DFT results

| formula | space group | case | functional | remark | result | lab value |
|---|---|---|---|---|---|---|
| MnRu2Sn | R-3m | - | DFT-PBEsol | - | mean density of states in a window of roughly ±0.4 eV centred on E_F 0.643 states/eV per atom; highest Gamma-point phonon wavenumber of the calculated cell 232.7 cm⁻¹; largest local spin magnetic moment μ_spin 3.227 Bohr magnetons | MnRu2Sn (Fm-3m): ordered moment = 3.4 μB (for Mn, 15 K, neutron powder diffraction) |
| Cs2PbCl5Br | I4mm | - | PET-OMat-S+D3(BJ) (machine-learned potential) | - | atomic volume 33.2 Å3/atom | - |
| SrMgCdSn2 | F222 | - | PET-MAD-S 1.6 (machine-learned potential) | - | atomic volume 28.0 Å3/atom | - |
| Ta3AuZn2 | P4/mmm | - | rVV10 | - | E_f 0.01 eV atom⁻¹ | - |
| TaNb2Co2Mo | Cmmm | - | PBEsol+SOC | - | mean density of states in a window of roughly ±0.2 eV centred on E_F 0.926 states/eV per atom | - |
| zinc-blende MgSe | F-43m | - | DFT (LDA) | - | atomic volume 25.3 Å3/atom | - |
| ScAsS4 | P-1 | - | HSE06+D3(BJ) | - | E_f -1.01 eV atom⁻¹ | - |
| KHS | P2_1/m | (001)-plane biaxial strain: +2.4% | DFT-r2SCAN | without LO-TO splitting | highest Γ-point phonon frequency 2651 cm⁻¹ | - |
| Mg2Zn3S4Se | Imm2 | - | PET-MAD-S 1.6 (machine-learned potential) | without LO-TO splitting | highest Γ-point phonon frequency 408 cm⁻¹ | - |
| AlSb | F-43m | +2.25% shear strain between [110] and [001] | DFT-PBEsol | - | minimum optical phonon frequency ω_min at the Γ point (imaginary modes negative) 310.1 cm⁻¹ | - |
| CoGaSn | F-43m | - | DFT-r2SCAN | - | C44 44.27 GPa; Poisson's ratio from the Hill-averaged bulk and shear moduli 0.334; longitudinal sound speed in the polycrystalline material 4.717 km/s; transverse acoustic velocity v_T in polycrystalline form 2.356 km/s; Debye temperature from elastic constants 306.5 K | - |
| Mg2TaO3 | P-3m1 | - | DFT-PBEsol | - | atomic volume 9.7 Å3/atom | - |